DFT results

Crystal, Space group, System, Functional, Result, experimental value
zinc silicate, "Pc, No. 7", -, r2SCAN meta-GGA, mass density 4.30 g cm⁻³; formation energy ΔE_cp relative to the most competing phases 53 meV/atom; E_coh per atom 4.92 eV/atom, "Zn2SiO4 (willemite, R-3): density = 4 g/cm³ (specific gravity of mineral)"
B5CSr, "P4mm, No. 99", -, r2SCAN meta-GGA, magnetization M 0.00 μB per atom, -
Zn3SiAs4, I-42m, -, r2SCAN+rVV10, heat of formation -0.14 eV/atom, -
dicopper trioxide, "Fdd2, No. 43", -, r2SCAN+U, bulk modulus B_0 116 GPa, -
B4Os3Re, "P-6m2, No. 187", -, r2SCAN meta-GGA, "electrical resistivity due to phonon scattering at 300 K in the direction of highest conductivity, calculated with r²SCAN 7.66 micro-ohm cm; ρ_max/ρ_min over crystal directions in r2SCAN 2.20; phonon-limited electrical resistivity at 77 K from the Ziman formula 0.93 micro-ohm cm; r2SCAN relative temperature coefficient of the electron-phonon resistivity, d(ln ρ)/dT, at 300 K 0.434 % per K; Drude momentum relaxation time at T = 300 K calculated with r²SCAN 15.0 fs; Drude plasma frequency calculated with r2SCAN 5.90 eV", -
Hf2ZrN4, Cmcm, (023) surface, r2SCAN meta-GGA, surface energy 1.73 J m⁻², -
barium borate, "R3c, No. 161", -, HSE06 hybrid DFT, atomic volume 14.0 A^3/atom, "volume = 13.85 Å³/atom (173 K, diffraction)"
KSc2Te3, "P-3m1, No. 164", spin-orbit: if heavy, "Ziman's formula (on r2SCAN's electron-phonon coupling, with PBEsol's spin-orbit correction)", "d ln ρ_e-ph/dT at T = 300 K (r2SCAN, SOC-corrected where applicable) 0.354 % per K", -
F6Fe2Li, "P42nm, No. 102", "temperature: 300, grain: 50", r2SCAN+U, relative weight of four-phonon processes in the scattering of heat-conducting phonons at 300 K (r2SCAN+U Boltzmann transport) 11.8 %; mean free path at which the normalized cumulative κ_ph reaches 0.5 at 300 K in r²SCAN+U BTE calculations 11.9 nm; ratio of polycrystalline (50 nm grains) to single-crystal lattice thermal conductivity at 300 K in r2SCAN+U 77 %, -
Nb4ScTe4, "I4/m, No. 87", (1 1 0) surface, r2SCAN+rVV10, surface energy 0.87 J m⁻², -
Ba3BiN, P63/mmc, "temperature: 900, bands: hse06, carriers: holes, doping: 19", "AMSET without the carriers' screening of phonons (r2SCAN's bands fitted to HSE06's, with spin-orbit coupling)", "μ_p at 900 K from AMSET 14 cm²/Vs; second-best-axis μ_p at 900 K computed with AMSET 17 cm²/Vs; ratio of POP to total scattering rate for holes in the pristine crystal at T = 900 K 98 %; polar optical phonon scattering rate of holes in the pure crystal at 900 K 288.4 per ps; hole drift mobility μ computed using AMSET at a carrier density of 10¹⁹ cm⁻³ and 900 K 14 cm²/Vs; σ (p = 10¹⁹ cm⁻³, 900 K, AMSET) 22 S/cm", -
Mg2N, "R-3m, No. 166", -, r2SCAN meta-GGA, magnetization M 0.00 μB per atom, -
Ga4BiSb3, R3m, -, r2SCAN meta-GGA, atomic volume 29.6 A^3/atom, -
In3Se4, "R-3m, No. 166", -, r2SCAN+rVV10, "a-axis plasma frequency 4.05 eV; plasma frequency along the b axis 4.05 eV; c-axis plasma frequency 1.21 eV; maximum directional plasma frequency ω_p,max 4.05 eV", -
δ-zirconium dihydride, -, (3 3 1) surface, r2SCAN meta-GGA, E_vac − E_F 3.25 eV, -
Mg2AlF7, P-1, -, DD-RSH-CAM, calculated E_g 14.32 eV, -